Calculations on tetragonal IrCu7 (space group P4/mmm) (+1.8% shear strain between [100] and [001]) with DFT-r2SCAN yield an electronic density of states near the Fermi level (within about 0.2 eV) of 0.423 states/eV per atom, an E_strained − E_unstrained of 1.211 meV per atom and a shear stress of 1.778 GPa.

With DFT-r2SCAN, we obtain for monoclinic InGa6N4Sb3 (space group Cm) a mean N-site bond distance (CN = 4) of 2.067 Å.

Calculations on NbNO2F6 (space group C2/m) (at 1.5 GPa) with HSE06+BSE yield an E_b (lowest direct exciton) of 3.014 eV, an E_opt (first bright exciton) of 4.354 eV and an index of refraction at 589 nm (excitons included) of 1.673.

Calculations on monoclinic Na2ScBiSe2S2 (space group P2/m) with DFT-HSE06 yield an a-axis length of 6.958 Å, a unit cell dimension b of 3.979 Å, a cell parameter along the c axis of 7.220 Å, a mass density of 4.595 g/cm³, a mean nearest-neighbour (NN) spacing of 2.756 Å and a lattice angle β of the conventional cell of 109.3 deg.

Calculations on Mo2WNi3AlGe2 (space group Pm) with DFT-PBEsol yield an average volume per atom of 13.2 Å3/atom.

With DFT-r2SCAN, we obtain for tetragonal Al2Ru (space group P4/mmm) a formation energy per atom of -0.56 eV atom⁻¹.

Calculations on CsCl-type SrTe (space group Pm-3m) (at 2 GPa) with DFT-HSE06 yield a strong-absorption edge at α = 10 × 10⁴ cm⁻¹ of 2.530 eV, a reflectance R at λ = 589 nm of 24.75 %, a real refractive index (589 nm) of 2.980, an optical extinction coefficient at a wavelength of 589 nm of 0.024, a real refractive index (193 nm) of 1.584 and an optical extinction coefficient at a wavelength of 193 nm of 2.113. Measurements on SrTe (Fm-3m) at ambient pressure find a refractive index of 2.408 (at 589 nm).

Calculations on cubic perovskite PbMoO3 with DFT-PBEsol yield an electronic density of states near the Fermi level (within about 0.4 eV) of 0.421 states/eV per atom.

With DFT-HSE06, we obtain for SiGe4C3 (space group I-42m) (+4.5% biaxial strain in the (100) plane) a cell parameter along the c axis of 10.01 Å, a mass density of 4.982 g/cm³, a mean nearest-neighbour (NN) spacing of 2.085 Å, a distance from germanium to the closest atom in its first coordination shell of 2.044 Å, a longest center-to-vertex distance in the Ge coordination polyhedron of 2.317 Å and a strain perpendicular to the (100) plane of -3.087 %.

With DFT-r2SCAN, we obtain for rhombohedral KAgCl3 (space group R-3c) an average volume per atom of 25.6 Å3/atom.

Calculations on orthorhombic SiI3At (space group Pmn21) (at 2 GPa) with HSE06+D3 yield a computed VBM–CBM gap of 2.66 eV.

Calculations on rhombohedral ZnTiBr6 (space group R-3) with DFT-r2SCAN yield a directionally averaged hole effective mass (harmonic mean) of 0.694 m_e.

With DFT-r2SCAN, we obtain for tetragonal SrZnF4 (space group I41/a) a median optical transition energy E_med of 14.31 eV.

Calculations on tetragonal germanium(IV) sulfide (space group P42/nmc) with rVV10 yield an average volume per atom of 22.7 Å3/atom. In the lab, GeS2 (I-42d) shows a volume of 22.88 Å³/atom (diffraction).

With Stillinger-Weber (force field), we obtain for monoclinic Cd4Zn2S3Te3 (space group Cm) (+1% biaxial strain in the (001) plane) an average volume per atom of 27.4 Å3/atom.

Calculations on rhombohedral SrCa3Hf4Sb8 (space group R-3m) (at 4 GPa) with SG4 yield an electronic density of states near the Fermi level (within about 0.4 eV) of 0.255 states/eV per atom.

With DFT-r2SCAN, we obtain for trigonal Ta3TiC2Ge2 (space group P3m1) a formation energy per atom of -0.65 eV atom⁻¹.

With DFT-r2SCAN, we obtain for tetragonal MgSc4Al5 (space group P4/mmm) (+3% biaxial strain in the (001) plane, other dimensions held) an electronic density of states near the Fermi level (within about 0.2 eV) of 0.546 states/eV per atom, an E_strained − E_unstrained of 16.68 meV per atom and a ⟨σ_∥⟩ (tension positive) of 4.390 GPa.

Calculations on Ti3RuRh2 (space group P4/mmm) with DFT-r2SCAN yield a reflectance R at λ = 589 nm of 47.81 %, a real refractive index (193 nm) of 0.881 and an optical extinction coefficient at a wavelength of 193 nm of 2.700.

Calculations on tetragonal Lu3O4At (space group P4/mmm) with DFT-r2SCAN yield an a-axis length of 3.895 Å, a cell parameter along the c axis of 9.246 Å, a mass density of 9.457 g/cm³ and a mean nearest-neighbour (NN) spacing of 2.352 Å.

Calculations on orthorhombic Hg5ZnSe5Te (space group Pmm2) with DFT-PBEsol yield an average volume per atom of 28.8 Å3/atom.

With DFT-r2SCAN, we obtain for orthorhombic Mg4NiRhPt2Sb4 (space group I222) (remark: doubtful: it includes the strain energy of another functional's geometry) a formation energy per atom of -0.51 eV atom⁻¹.

With DFT-PBEsol, we obtain for tetragonal Zr2MnPt9 (space group P4/mmm) (remark: without LO-TO splitting) a highest Γ-point phonon frequency of 215 cm⁻¹.

Calculations on rhombohedral Ir2Pt3Ni2 (space group R3m) with BEEF-vdW (remark: doubtful: it includes the strain energy of another functional's geometry) yield a formation energy per atom of 0.06 eV atom⁻¹.